Simulation summary

(110)-oriented BeZnO2 surface in I-42d, 9.1 Å thick | DFT (PBE) | surface energy: 1.02 J/m²
Sr2GaTaO6 in I4/m, (100) surface, 5.5 Å film | r2SCAN meta-GGA | calculated band gap: 3.91 eV
NaO2 in Pnnm, (010) surface, 8.3 Å film | r2SCAN meta-GGA | work function: 5.10 eV
Zn3CdCl6Br2 in P3m1 | PBE+D3 (remark: doubtful: it includes the strain energy of another functional's geometry) | energy of mixing from Cd2Cl3Br and Zn2Cl3Br in the P3m1 structure: 12.44 meV/atom
Hf3S2Se2Te2 in C2/m, sheet, 2 layers | DFT-LDA (remark: doubtful: the average over energy may be far from the value at the Fermi level itself, and can even change the other way) | density of states within about 0.2 eV of the Fermi level: 0.114 states/eV per atom
ordered Hg0.25Zn0.75S in P-4m2, Sb atom occupying a Hg lattice site (SbHg), ε_biaxial = +1.2%, strain plane (001) in the ordered-cell basis, doping level 1/4 | DFT-LDA (remark: doubtful: it includes the strain energy of another functional's geometry) | substitution energy: 2.17 eV
HfZrTi3MoN6 in Cm | PBEsol+SOC (remark: doubtful: it includes the strain energy of another functional's geometry) | energy of formation: -1.64 eV per atom
B2 ruthenium aluminide | PET-MAD-S 1.6 (machine-learned potential) | bulk modulus: 200 GPa [measured: bulk modulus 208 GPa (polycrystal, experimental column of Table 8)]
In2GaSe3 in P1 | r²SCAN+D3(BJ) | lattice constant a: 6.809 Å | lattice constant b: 6.810 Å | lattice constant c: 8.618 Å | density: 5.333 g/cm³ | mean distance to the nearest neighbour: 2.511 Å | mean spacing of the layers: 8.315 Å
Ca2CdC3N6 in C2/m | DFT (PBEsol) | mean distance from Ca to its 6 nearest neighbours: 2.433 Å | mean distance from Cd to its 6 nearest neighbours: 2.385 Å
(001)-oriented rock-salt strontium sulfide surface, 12.0 Å thick | r2SCAN meta-GGA | electron affinity: 1.86 eV
Pt2Mo-type VNi2 in Immm, (100) surface, 3.7 Å film | DFT (PBEsol) | density of states within about 0.2 eV of the Fermi level: 1.537 states/eV per atom
CeZr3O8 in Pm-3m | DFT (PBEsol) | energy of formation: -3.45 eV per atom
WIrO4 in Cmmm | r2SCAN meta-GGA (remark: doubtful: it includes the strain energy of another functional's geometry) | energy of formation: -1.52 eV per atom
CaBe2CS in P3m1, biaxially strained by +1.2% in the ordered crystal's own (0001) plane | HSE06 hybrid DFT | calculated widest gap near the Fermi level: 2.083 eV | calculated gap between filled and empty levels: 2.083 eV
BaHfO2 in R3m, (11-20) surface, 7.3 Å film | DFT (PBEsol) | work function: 2.30 eV